HSE06+D3(BJ) predicts that a S substitutional on Cl in K$_2$ClBr in R$\bar{3}$m, no. 166 (site fraction 1/7) has a theoretical largest spacing between adjacent energy levels near the Fermi level of 2.883 eV, a theoretical occupied-unoccupied gap of 2.087 eV, a net spin magnetic moment per cell of 1 μB and a highest spin moment of any atom of 0.514 μB.
DFT (PBEsol) predicts that a neutral Ga antisite on the Al site (site 4 of 4) in YGaAl$_4$N$_6$ in Cm, no. 8 (supercell of 36 atoms) has a theoretical largest spacing between adjacent energy levels near the Fermi level of 2.641 eV and a theoretical occupied-unoccupied gap of 2.641 eV.
HSE06 hybrid DFT gives a neutral Sn antisite on the Si site (site 1 of 4) in SnSi$_4$Ge$_5$ in Imm2, no. 44 (supercell of 30 atoms) a theoretical largest spacing between adjacent energy levels near the Fermi level of 0.600 eV and a theoretical occupied-unoccupied gap of 0.600 eV.
optB88-vdW gives W$_3$MoS$_8$ in Pmm2, no. 25 a theoretical largest spacing between adjacent energy levels near the Fermi level of 0.799 eV and a theoretical occupied-unoccupied gap of 0.799 eV. Measurements on Mo0.25W0.75S2 (alloy, P63/mmc) find a band gap of 2.27 eV (1 layer, 300 K, scanning tunnelling spectroscopy).
HSE06 hybrid DFT predicts that a S substitutional on Se (site 3 of 4) in Bi$_3$Sb$_3$Se$_4$Te$_5$ in P1, no. 1 (site fraction 1/8) has a theoretical largest spacing between adjacent energy levels near the Fermi level of 0.402 eV and a theoretical occupied-unoccupied gap of 0.402 eV.
DFT-LDA predicts that iron trigallide (FeGa$_3$) in P4$_2$/mnm, no. 136 has a theoretical largest spacing between adjacent energy levels near the Fermi level of 0.385 eV and a theoretical occupied-unoccupied gap of 0.385 eV.
HSE06@PBE gives SnGeSiN$_4$ in P2$_1$/m, no. 11 a theoretical largest spacing between adjacent energy levels near the Fermi level of 2.892 eV and a theoretical occupied-unoccupied gap of 2.892 eV.
GFN1-xTB (tight binding) predicts that a Sn substitutional on As in B$_3$P$_2$As in Imm2, no. 44 (site fraction 1/5) has a theoretical largest spacing between adjacent energy levels near the Fermi level of 1.533 eV and a theoretical occupied-unoccupied gap of 0.000 eV.